Simulation summary

ordered Ga0.625Al0.375Sb0.375As0.625 (space group P3m1); PBE+D3(BJ); calculated band gap Eg: 0.00 eV
ordered Na0.5Li0.5NbO3 (space group R3), biaxially strained by +3.6% in the (0001) plane, cell otherwise fixed; rev-vdW-DF2 (remark: doubtful); harmonic average of the effective mass of holes over crystal directions: 2.749 m0
ordered In0.5Al0.5As (space group Pmn21); SevenNet-l3i5+D3(BJ) (machine-learned potential); volume per atom: 25.5 Å^3/atom
Ti3Mo3Ga4 (space group Amm2); PET-MAD-S 1.6 (machine-learned potential); E_form: -0.35 eV per atom
zinc hexafluorostannate (space group Pm), +2% (100) biaxial strain; r2SCAN+D3(BJ)-ATM; calculated smallest direct gap: 2.500 eV
ordered Mg0.2Zn0.8S (space group R3m), -3.6% [11-20] uniaxial strain, lateral dimensions fixed; PBE0; calculated smallest direct gap: 4.172 eV
rhombohedral germanium(II) telluride; PBEsol; stiffness matrix element C33: 58.60 GPa; stiffness matrix element C44: 43.08 GPa; VRH Poisson's ratio: 0.196; longitudinal sound velocity vl (polycrystalline): 3.772 km s⁻¹; polycrystalline shear wave velocity: 2.320 km s⁻¹; Debye temperature ΘD from the average sound velocity: 257.4 K; vs expt.: Poisson's ratio 0.27 (resonant ultrasound spectroscopy at room temperature), longitudinal speed of sound 3.3 km/s (polycrystal, resonant ultrasound spectroscopy), transverse speed of sound 1.8 km/s (polycrystal, resonant ultrasound spectroscopy), Debye temperature 166 K (calorimetric, from liquid-helium-range heat capacity)
MnVNP (space group Cc); r²SCAN (remark: doubtful: the average over energy may be far from the value at the Fermi level itself, and can even change the other way); electronic DOS in a window of about ±0.4 eV centered on the Fermi energy: 0.718 states/eV per atom
NbWCrN3 (space group P3m1); r²SCAN (remark: not the ground state; doubtful: the cells may be in different spin or electronic states, so their differences needn't come from the stated change); mass per unit volume: 10.46 g/cm³; ⟨dNN⟩: 2.127 Å; lattice parameter a: 2.865 Å; lattice parameter c: 8.283 Å
lanthanum(III) iodide (space group P63/m); PBE; calculated smallest direct gap: 2.204 eV
ordered YSc1.5Al0.5N3 (space group P3m1); SevenNet-l3i5 (machine-learned potential); volume per atom: 12.1 Å^3/atom
ZrVN2 (space group P4/mmm), +2.25% strain applied along the [110] axis; PBEsol; net magnetization: 0.24 μ_B/atom
beta-GaAlO3, shear strain of +1.8% between the [010] and [001] directions; PBEsol; E_strain: 0.582 meV/atom; shear stress τ: 1.032 GPa
LiBaAs (space group P-6m2), +2.4% (0001) biaxial strain; PBE; out-of-plane strain normal to (0001): -0.688 %
VPtNi (space group Pmmm), -1.5% (001) biaxial strain; PBEsol; lattice parameter a: 2.617 Å; lattice parameter b: 3.537 Å; lattice parameter c: 8.066 Å; mass per unit volume: 13.55 g/cm³; ⟨dNN⟩: 2.537 Å; distance from nickel to the closest atom in its first coordination shell: 2.437 Å
CoZn (space group P-6m2), +2.25% (0001) biaxial strain; WC; net magnetization: 0.63 μ_B/atom
titanium orthosilicate (space group Cmmm); PBEsol+U; harmonic average of the effective mass of holes over crystal directions: 1.680 m0
In3NPAs (space group P3m1); SevenNet-l3i5 (machine-learned potential); E_form: 0.02 eV per atom
ZrMn6Al3As3 (space group P-6m2); WC; electronic DOS in a window of about ±0.4 eV centered on the Fermi energy: 0.668 states/eV per atom; DOS spin polarization near EF: 15.17 %; max. atomic spin moment ms: 1.950 μB
FeSO4 (space group Pnma); PBEsol (remark: doubtful: the gap is so narrow that the bands may be crossed or inverted); calculated band gap Eg: 0.03 eV
Ag9CuIn2Sn4 (space group Cm), +2% strain applied along the [100] axis; MACE-MPA-0 (machine-learned potential); volume per atom: 20.3 Å^3/atom
Cd3ZnSe4 (space group Cm), +2% biaxial strain in the (010) plane; HSE06@PBE; calculated smallest direct gap: 1.364 eV
Zr3Ge3N8 (space group C2), -0.5% biaxial strain in the (100) plane; r²SCAN; lattice parameter a: 9.658 Å; lattice parameter b: 7.519 Å; lattice parameter c: 6.758 Å; mass per unit volume: 5.620 g/cm³; ⟨dNN⟩: 1.888 Å; distance from zirconium to the closest atom in its first coordination shell: 2.019 Å
rutile titanium(IV) oxide, biaxially strained by +3% in the (100) plane, cell otherwise fixed; WC; calculated band gap Eg: 1.73 eV; vs expt.: unstrained TiO2 (rutile, P42/mnm): band gap 3.0 eV (direct)
AuAlTeSe (space group Pmm2); PBE0; calculated smallest direct gap: 0.203 eV
Sb2Ti2O7 (space group Fd-3m); r²SCAN; conduction-band effective mass: 0.74 m0
RbCa4AsO3 (space group P-6m2), +1.6% [0001] uniaxial strain, lateral dimensions fixed; PBE; E_strain: 0.724 meV/atom; uniaxial stress (+ tensile, − compressive): 0.707 GPa
BaPbZr2O6 (space group Amm2); BLYP; E_form: -3.11 eV per atom
divanadium pentoxide, nanosheet; PBE; E_vac − E_VBM: 8.81 eV
SnNbGe2 (space group P3m1); PBE; electronic DOS in a window of about ±0.2 eV centered on the Fermi energy: 0.722 states/eV per atom; average electron speed at the Fermi level: 2.858 10⁵ m/s
molybdenum mononitride (space group P63/mmc); TPSS; calculated band gap Eg: 0.00 eV; vs expt.: MoN (phase not stated): band gap 0 eV (a metal, no gap)
SmCo2Al3 (space group P6/mmm), +0.5% (0001) biaxial strain; SevenNet-l3i5 (machine-learned potential); E_strain: 0.448 meV/atom; average in-plane normal stress (+ tensile, − compressive): 0.878 GPa